Crystal	Symmetry	Case	experimental value	Functional	Remark	Result
Ga4Mg5Au	R-3m, #166	-	-	r2SCAN meta-GGA	-	formation energy per atom -0.1 eV per atom
ordered Sc0.25Ga0.5In0.25N	Pmm2, #25	-	-	PET-OMat-S (machine-learned potential)	-	volume 14 Å^3/atom
Ta2BiGaO8	Cm, #8	-	-	r2SCAN meta-GGA	-	volume 13 Å^3/atom
Ge2Bi2Te5	-	sheet	-	DFT-LDA	-	IP 5.3 eV
Pt2VHfSe8	P2/m, #10	magnetic moments reversed on every other (010) plane	-	HSE06+D3(BJ)	-	calculated band-gap energy 0.0 eV
Ni3Pt4W2	C2/m, #12	under uniaxial strain of +1.2% in the [100] direction	-	HSE06 hybrid DFT	-	calculated band-gap energy 0.0 eV
Ba2InGaO5	Cm	-	-	HSE06 hybrid DFT	-	calculated minimum vertical band gap 3.742 eV
Ge3Si	P21/m	-2% biaxial strain in the (001) plane	-	GFN1-xTB (tight binding)	-	lowest q = 0 optical phonon frequency ν_opt (minus sign if imaginary) 43.81 1/cm
Rb3NiO2	P42/mnm	-	-	HSE06 hybrid DFT	-	highest spin moment of any atom 0.945 μB
ordered Ge2.5Si1.5C3	Cm, #8	(001) biaxial strain, ε = -2%	-	DFT (PBEsol)	doubtful: two programs disagree under PBEsol	strain energy 10.32 meV atom⁻¹
MoNb2Se6	C2/m, #12	-	-	HSE06+D3(BJ)	-	volume 20 Å^3/atom
ordered Zr1.5Ti0.5CSn	P3m1, #156	under uniaxial strain of +1.2% in the [11-20] direction	-	DFT (PBEsol)	-	volume 17 Å^3/atom
SnGe2	C2221	-	-	DFT (PBEsol)	-	volume 23 Å^3/atom
Sn3InZn4La4	Pm, #6	-	-	PET-OMat-S (machine-learned potential)	-	VRH shear modulus G 23.90 GPa; polycrystalline Young's modulus (Hill) 62.44 GPa; Voigt-Reuss-Hill Poisson ratio ν_VRH 0.306; longitudinal wave velocity of the polycrystalline aggregate 3.518 km/s; transverse sound velocity v_t of the polycrystalline aggregate 1.860 km/s; elastic-constant Debye temperature T_D 209.5 K
Zr2Sc3N4	R-3m, #166	-	-	r2SCAN meta-GGA	-	density of electronic states g(E) within roughly 0.2 eV on either side of the Fermi level 0.315 states/eV per atom
InHf8	I4/mmm, #139	-	-	r2SCAN meta-GGA	-	density 12.90 g/cm3; mean NN distance 3.100 Å; a 9.568 Å; c lattice constant 4.340 Å; mean bond length between the Hf site and its 12 nearest neighbours 3.147 Å
Al2CoRh2MnTi2	P-4m2, #115	-	-	PET-OMat-S (machine-learned potential)	-	volume 13 Å^3/atom
C14H8N2	P21, #4	-	-	r²SCAN+D3(BJ)	doubtful: this method may have relaxed the cell to another structure than the given one	m_e* 2.28 m_e
FeSc3N	Pm-3m, #221	-	-	DFT (PBEsol)	-	formation energy per atom -0.7 eV per atom
Al5P2AsSb2	P1	-	-	PET-OMAD-S (machine-learned potential)	-	volume 24 Å^3/atom
SnCd2Se3S	Cm, #8	-	-	HSE06 hybrid DFT	-	calculated minimum vertical band gap 2.160 eV; hole effective mass (harmonic mean over directions) 0.511 m_e
MgIn2S4	R-3m	-	MgIn2S4 (Fd-3m): volume = 21.80 Å³/atom (diffraction)	DFT-LDA	-	volume 23 Å^3/atom
Zn6CdSe7	R3m, #160	-	-	vdW-DF	-	hole effective mass (harmonic mean over directions) 0.409 m_e
ordered Mg0.5Cd0.5S0.75Se0.25	R3m, #160	-	-	DFT (PBEsol)	-	m_e* 0.16 m_e
AlHfCN	P3m1, #156	-	-	OFR2	doubtful: it includes the strain energy of another functional's geometry	formation energy per atom -0.6 eV per atom
Bi2AlLa	P6/mmm, #191	-	-	MACE-MPA-0 (machine-learned potential)	-	elastic constant C44 24.49 GPa; Voigt-Reuss-Hill Poisson ratio ν_VRH 0.294; longitudinal wave velocity of the polycrystalline aggregate 3.150 km/s; transverse sound velocity v_t of the polycrystalline aggregate 1.701 km/s; elastic-constant Debye temperature T_D 180.6 K
monoclinic wolframite-type CuWO4	P2/c	-	CuWO4 (P-1): volume = 11.10 Å³/atom (diffraction)	DFT-LDA	not the ground state; doubtful	volume 10 Å^3/atom
CrFCl2	Immm	+2% biaxial strain in the (001) plane	-	PBEsol+DMFT	-	largest local d moment surviving at long times in the paramagnet 3.017 μB; max. instantaneous d moment 3.150 μB
ordered Na0.25Li0.75O	P-1, #2	ordered P-1 structure with 56% unlike-atom pairs	-	DFT (PBEsol)	-	a 4.263 Å; b-axis lattice constant 6.124 Å; c lattice constant 6.772 Å
Ni3CoFe2Re4	P4mm, #99	-	-	DFT (PBEsol)	-	total magnetic moment per atom 0.6 μ_B/atom
CoNi2	P-3m1	-	-	DFT (PBEsol)	-	volume 10 Å^3/atom
NbAu3S2Se2	Cmm2, #35	-	-	HSE06 hybrid DFT	-	calculated band-gap energy 1.3 eV